First-principles data

[DFT-PBE] Ge3Si5 in P1: a-axis length = 3.945 Å, b lattice parameter = 6.825 Å, c = 6.826 Å
[DFT (LDA)] orthorhombic MgGeN2 in Pna2_1, no. 33: a-axis length = 5.459 Å, b lattice parameter = 6.566 Å, c = 5.135 Å [measured: a = 5.502, b = 6.625, c = 5.184 Å (293 K, powder XRD, on the paper's own axes)]
[PBE+D3(BJ)] InGaSeTe in Cm: a-axis length = 17.34 Å, b lattice parameter = 4.039 Å, c = 7.051 Å, volumetric mass density = 5.346 g/cm^3, average nearest-neighbor distance ⟨d_NN⟩ = 2.596 Å, β (conventional cell) = 100.3 deg
[DFT-r2SCAN] M'-type TaYO4: a-axis length = 5.121 Å, b lattice parameter = 5.466 Å, c = 5.310 Å, β (conventional cell) = 96.44 deg [measured: a = 5.108 Å (powder XRD, on the paper's own axes)]
[DFT-r2SCAN] RhHfGe in P-62m, no. 189: a-axis length = 6.569 Å, c = 3.914 Å, volumetric mass density = 12.06 g/cm^3, average nearest-neighbor distance ⟨d_NN⟩ = 2.603 Å, mean nearest-neighbour (NN) distance of germanium for a coordination number of 9 = 2.666 Å [measured: a = 6.591, c = 3.882 Å (X-ray powder diffraction)]
[DFT-PBEsol] In2CS in P3m1, no. 156, In-site Sn (SnIn) (4-fold site), 5.56% Sn-doped, at a (0001) biaxial strain of +1% (ordered structure's axes): a-axis length = 3.828 Å, c = 6.604 Å, average distance from the impurity site to its closest neighbour = 2.153 Å, relative change in mean atomic volume = 0.270 %
[rev-vdW-DF2] litharge (PbO), biaxially strained by -1.5% in the (001) plane: a-axis length = 3.970 Å, c = 5.163 Å [measured: unstrained PbO (tetragonal, P4/nmm): a = 3.976, c = 5.023 Å]
[DFT-PBEsol] CrB4 in Immm, no. 71, Cr-site vanadium, dopant: V, 16.7%: a-axis length = 2.834 Å, b lattice parameter = 4.731 Å, c = 5.483 Å, doped-site bond distance d_avg, averaged over the 12 nearest neighbours = 2.171 Å, relative change in mean atomic volume = 0.965 %
[DFT-PBE] GaIn2Te2S2 in Pm, no. 6: a-axis length = 7.576 Å, b lattice parameter = 4.148 Å, c = 13.59 Å, volumetric mass density = 4.817 g/cm^3, average nearest-neighbor distance ⟨d_NN⟩ = 2.601 Å, β (conventional cell) = 92.43 deg
[DFT-PBE] LiInO in P4/mmm, no. 123: a-axis length = 3.033 Å, c = 4.528 Å, volumetric mass density = 5.491 g/cm^3, average nearest-neighbor distance ⟨d_NN⟩ = 2.184 Å, shortest interatomic distance = 2.145 Å
[DFT-PBE] AlGa4InN6 in P3m1, no. 156: a-axis length = 3.259 Å, c = 16.01 Å
[DFT-PBEsol] SnGeO4 in P-42_1m, no. 113, Sn-site Bi (BiSn), on 1 of 4 sublattice sites: a-axis length = 4.640 Å, c = 6.211 Å, doped-site bond distance d_avg, averaged over the 6 nearest neighbours = 2.166 Å, relative change in mean atomic volume = 3.369 %
[DFT-r2SCAN] TaAsP in C2/m: a-axis length = 9.161 Å, b lattice parameter = 3.376 Å, c = 7.618 Å
[DFT-PBEsol] AlSc2YN4 in C2, no. 5, Al-site Ge (GeAl) (site 2 of 2), dopant: Ge, 16.7% (remark: doubtful: the cells may differ in a second way, such as a distortion that only some of them made, so their differences needn't come from the stated change): a-axis length = 6.310 Å, b lattice parameter = 12.62 Å, c = 5.558 Å, relative change in mean atomic volume = 0.263 %
[DFT-PBE] Hf3GeO8 in P-43m, no. 215, Hf-site Zr (ZrHf), dopant: Zr, 8.33%: a-axis length = 5.079 Å, doped-site bond distance d_avg, averaged over the 8 nearest neighbours = 2.237 Å, relative change in mean atomic volume = 0.133 %
[DFT-PBEsol] Pt3NiSi4 in Pm, Sb substituting for Si (next to 2 Ni, 4 Pt and 2 Si), 12.5% Sb: a-axis length = 5.551 Å, b lattice parameter = 3.594 Å, c = 5.931 Å, doped-site bond distance d_avg, averaged over the 8 nearest neighbours = 2.698 Å, relative change in mean atomic volume = 4.528 %
[DFT-PBE] MnP-type NiSi: a-axis length = 5.200 Å, b lattice parameter = 3.335 Å, c = 5.639 Å, volumetric mass density = 5.895 g/cm^3, average nearest-neighbor distance ⟨d_NN⟩ = 2.289 Å, shortest interatomic distance = 2.289 Å [measured: a = 5.15, b = 3.35, c = 5.6 Å (powder, X-ray diffraction, on the paper's own axes), density 5.86 g/cm³ (B31 (MnP type))]
[DFT (LDA)] TaN, (11-20) film, ~7 Å thick: a-axis length = 2.848 Å, b lattice parameter = 5.029 Å, average nearest-neighbor distance ⟨d_NN⟩ = 2.121 Å, thickness excluding van der Waals radii = 5.668 Å
[DFT-r2SCAN] Sn3ZrO8 in Immm, no. 71, Sn-site Ti (TiSn) (site 2 of 2), on 1 of 6 sublattice sites: a-axis length = 6.401 Å, b lattice parameter = 6.731 Å, c = 6.769 Å, doped-site bond distance d_avg, averaged over the 6 nearest neighbours = 1.999 Å, relative change in mean atomic volume = -1.725 %
[DFT-r2SCAN] α2-GaTi3, Ga-site Al (AlGa), on 1 of 6 sublattice sites: a-axis length = 5.698 Å, c = 4.617 Å, doped-site bond distance d_avg, averaged over the 12 nearest neighbours = 2.833 Å, relative change in mean atomic volume = 0.381 %
[DFT-PBE] Si4H, sheet: a-axis length = 3.866 Å, thickness excluding van der Waals radii = 13.20 Å
[DFT-r2SCAN] ZnMgO2 in P4/mmm, no. 123: a-axis length = 3.001 Å, c = 4.234 Å
[PBE+D3(BJ)] ScSbSeTe2 in Cm: a-axis length = 13.80 Å, b lattice parameter = 3.895 Å, c = 9.909 Å
[DFT-PBEsol] Heusler SnMnNi2 in Fm-3m, no. 225, Sn-site In (InSn), dopant: In, 25%: a-axis length = 5.963 Å, doped-site bond distance d_avg, averaged over the 8 nearest neighbours = 2.599 Å, relative change in mean atomic volume = 0.050 %
[DFT-r2SCAN] YCl, sheet: a-axis length = 3.751 Å, average nearest-neighbor distance ⟨d_NN⟩ = 2.772 Å, thickness excluding van der Waals radii = 6.316 Å, mean nearest-neighbour (NN) distance of chlorine for a coordination number of 3 = 2.772 Å
[DFT-r2SCAN] Ge2Si3C3Sn2 in P3m1, no. 156, Sn-site P (PSn) (3-fold site), on 1 of 6 sublattice sites: a-axis length = 3.576 Å, c = 14.74 Å, doped-site bond distance d_avg, averaged over the 3 nearest neighbours = 1.861 Å, relative change in mean atomic volume = -2.713 %
[DFT-PBEsol] khatyrkite (CuAl2): a-axis length = 6.023 Å, c = 4.790 Å, volumetric mass density = 4.492 g/cm^3, average nearest-neighbor distance ⟨d_NN⟩ = 2.508 Å, shortest interatomic distance = 2.395 Å [measured: a = 6.063, c = 4.872 Å (CuAl2 type (tI12)), density 4.35 g/cm³]
[rev-vdW-DF2] NiPO3 in C2/m, no. 12 (remark: not the ground state): a-axis length = 4.907 Å, b lattice parameter = 8.412 Å, c = 5.416 Å, volumetric mass density = 4.304 g/cm^3, average nearest-neighbor distance ⟨d_NN⟩ = 1.674 Å, β (conventional cell) = 108.1 deg
[DFT-PBEsol] NbTa5N6 in P-62m, no. 189: a-axis length = 5.180 Å, c = 5.788 Å, volumetric mass density = 13.36 g/cm^3, average nearest-neighbor distance ⟨d_NN⟩ = 2.078 Å, shortest interatomic distance = 2.038 Å
[DFT-r2SCAN] Sn2GeSi2 in Imm2, no. 44, Si-site As (AsSi) (site 3 of 4), dopant: As, 25% (remark: doubtful: the k-mesh, or the interpolation on it, may be too coarse): a-axis length = 4.372 Å, b lattice parameter = 4.225 Å, c = 28.89 Å, doped-site bond distance d_avg, averaged over the 4 nearest neighbours = 2.481 Å
[DFT-PBE] PtAg in P-6m2, Ni substituting for Pt, 8.33% Ni: a-axis length = 2.797 Å, c = 4.803 Å, doped-site bond distance d_avg, averaged over the 12 nearest neighbours = 2.816 Å, relative change in mean atomic volume = -1.121 %
[DFT-PBEsol] Ge2SeTe in Cm, Bi substituting for Te, under -1% of biaxial strain in the (010) plane ({11-20} on the underlying hexagonal axes), 11.1% Bi: a-axis length = 7.115 Å, b lattice parameter = 4.057 Å, c = 6.908 Å, doped-site bond distance d_avg, averaged over the 6 nearest neighbours = 2.937 Å, relative change in mean atomic volume = 0.014 %